Formula; Symmetry; Case; Functional; Remark; Result; experiment
Mg2HfZrIr2Ga2; P-4m2, #115; -; DFT-HSE06; -; D(E) averaged from about 0.2 eV below to about 0.2 eV above E_F 0.295 states/eV per atom; -
yttrium platinum phosphide Y2Pt5P2; P4/mmm, #123; -; DFT-PBEsol; doubtful; D(E) averaged from about 0.2 eV below to about 0.2 eV above E_F 0.343 states/eV per atom; -
ordered ScSe0.2S0.8; Immm, #71; -1.5% uniaxial strain along [100], other dimensions held; HSEsol; -; "D(E) averaged from about 0.2 eV below to about 0.2 eV above E_F 0.413 states/eV per atom; strain-induced change in total energy 2.165 meV per atom; uniaxial stress σ (positive in tension) -2.731 GPa"; -
Ru-Ni-Al compound RuNi2Al3; P4/mmm, #123; -; DFT-HSE06; -; D(E) averaged from about 0.2 eV below to about 0.2 eV above E_F 0.219 states/eV per atom; -
B2 indium monotelluride; -; at 3 GPa; DFT (LDA); -; "D(E) averaged from about 0.2 eV below to about 0.2 eV above E_F 0.622 states/eV per atom; mean Fermi velocity ⟨v_F⟩ 8.366 10⁵ m/s"; -
titanium chromium nitride Ti2CrN3; I4/mmm, #139; -1.5% biaxial strain in the (001) plane; DFT-PBEsol; -; "D(E) averaged from about 0.2 eV below to about 0.2 eV above E_F 0.344 states/eV per atom; spin polarization ratio near the Fermi energy -15.16 %; maximum local spin moment 1.965 μ_B; strain-induced change in total energy 9.455 meV per atom; mean in-plane normal stress in the tension-positive convention -11.21 GPa"; -
Cu3AsTe4; I-42m, #121; -; optB88-vdW; -; D(E) averaged from about 0.2 eV below to about 0.2 eV above E_F 0.493 states/eV per atom; -
SnV2S2Se4; C2/m; -; r2SCAN+D3(BJ); -; D(E) averaged from about 0.2 eV below to about 0.2 eV above E_F 0.407 states/eV per atom; -
Ti-Rh compound Ti2Rh; I4/mmm, #139; -3% uniaxial strain along [001]; DFT-r2SCAN; -; "D(E) averaged from about 0.2 eV below to about 0.2 eV above E_F 0.461 states/eV per atom; mean Fermi velocity ⟨v_F⟩ 4.140 10⁵ m/s; strain-induced change in total energy 8.022 meV per atom; uniaxial stress σ (positive in tension) -5.904 GPa"; -
rutile vanadium dioxide; P42/mnm, #136; -; WC; -; "D(E) averaged from about 0.2 eV below to about 0.2 eV above E_F 0.502 states/eV per atom; spin polarization ratio near the Fermi energy 84.70 %; maximum local spin moment 0.883 μ_B"; -
samarium cobalt silicide SmCoSi; P4/nmm, #129; -; PBEsol+SOC; -; "D(E) averaged from about 0.2 eV below to about 0.2 eV above E_F 3.196 states/eV per atom; maximum local spin moment 5.435 μ_B; largest single-atom μ_orb (magnitude) 1.700 μ_B"; -
Ir-Co-Cu-Al compound IrCo2Cu2Al5; C2/m, #12; -; DFT-r2SCAN; -; D(E) averaged from about 0.2 eV below to about 0.2 eV above E_F 0.457 states/eV per atom; -
L10 CoPt; P4/mmm, #123; -; DFT-PBEsol; -; "D(E) averaged from about 0.2 eV below to about 0.2 eV above E_F 1.103 states/eV per atom; mean Fermi velocity ⟨v_F⟩ 3.954 10⁵ m/s; spin polarization ratio near the Fermi energy -61.30 %; maximum local spin moment 1.827 μ_B"; ordered moment = 1.7 μB (for Co, on a powder)
Ni-Co-Cu-Al compound NiCo2Cu2Al; Imm2, #44; -; r2SCAN+rVV10; -; "D(E) averaged from about 0.2 eV below to about 0.2 eV above E_F 0.565 states/eV per atom; spin polarization ratio near the Fermi energy -44.83 %; maximum local spin moment 1.803 μ_B"; -
Cr-Hf-Pd compound CrHf2Pd; Fm-3m, #225; -; PBEsol+SOC; -; D(E) averaged from about 0.2 eV below to about 0.2 eV above E_F 0.742 states/eV per atom; -
Ru-Ni-Al compound Ru2NiAl; Fm-3m, #225; +1% biaxial strain in the (001) plane; DFT-r2SCAN; -; "D(E) averaged from about 0.2 eV below to about 0.2 eV above E_F 1.105 states/eV per atom; mean Fermi velocity ⟨v_F⟩ 2.779 10⁵ m/s; strain-induced change in total energy 1.993 meV per atom; mean in-plane normal stress in the tension-positive convention 2.612 GPa"; -
NpCuPO; P4/nmm; +2.4% uniaxial strain along [001], other dimensions held; DFT-PBEsol; -; "D(E) averaged from about 0.2 eV below to about 0.2 eV above E_F 1.375 states/eV per atom; spin polarization ratio near the Fermi energy 94.94 %; maximum local spin moment 3.217 μ_B; strain-induced change in total energy 4.793 meV per atom; uniaxial stress σ (positive in tension) 4.720 GPa"; -
1T-tantalum(IV) sulfide; -; -; r2SCAN+rVV10; -; "D(E) averaged from about 0.2 eV below to about 0.2 eV above E_F 0.502 states/eV per atom; mean Fermi velocity ⟨v_F⟩ 5.356 10⁵ m/s; VRH shear modulus G 34.33 GPa; isotropic Young's modulus in the Voigt–Reuss–Hill (VRH) scheme 83.66 GPa; elastic constant C11 180.8 GPa; elastic constant C12 39.72 GPa"; -
RuIrCo4; C2/m; -; PBEsol+SOC; -; "D(E) averaged from about 0.2 eV below to about 0.2 eV above E_F 1.456 states/eV per atom; maximum local spin moment 1.827 μ_B; largest single-atom μ_orb (magnitude) 0.099 μ_B"; -
Mg4Pt2Ag; R-3m; -2.4% biaxial strain in the (0001) plane; DFT-PBEsol; -; "D(E) averaged from about 0.2 eV below to about 0.2 eV above E_F 0.361 states/eV per atom; strain-induced change in total energy 10.92 meV per atom; mean in-plane normal stress in the tension-positive convention -3.865 GPa"; -
Hf3GeO; Cmcm, #63; -1.2% uniaxial strain along [100]; DFT-PBEsol; doubtful: the k-mesh, or the interpolation on it, may be too coarse; D(E) averaged from about 0.2 eV below to about 0.2 eV above E_F 0.317 states/eV per atom; -
Co-Al compound Co3Al4; I4/mmm, #139; +0.75% biaxial strain in the (001) plane; DFT-r2SCAN; -; "D(E) averaged from about 0.2 eV below to about 0.2 eV above E_F 0.264 states/eV per atom; spin polarization ratio near the Fermi energy -4.85 %; maximum local spin moment 1.554 μ_B"; -
Pt-Pd compound Pt7Pd; Fm-3m, #225; -; DFT-PBEsol; -; D(E) averaged from about 0.2 eV below to about 0.2 eV above E_F 1.822 states/eV per atom; -
NaCl-type scandium phosphide; -; -; SOGGA; -; "D(E) averaged from about 0.2 eV below to about 0.2 eV above E_F 0.134 states/eV per atom; relative energy E_rel vs. the NiAs-type polymorph -131.0 meV per atom"; -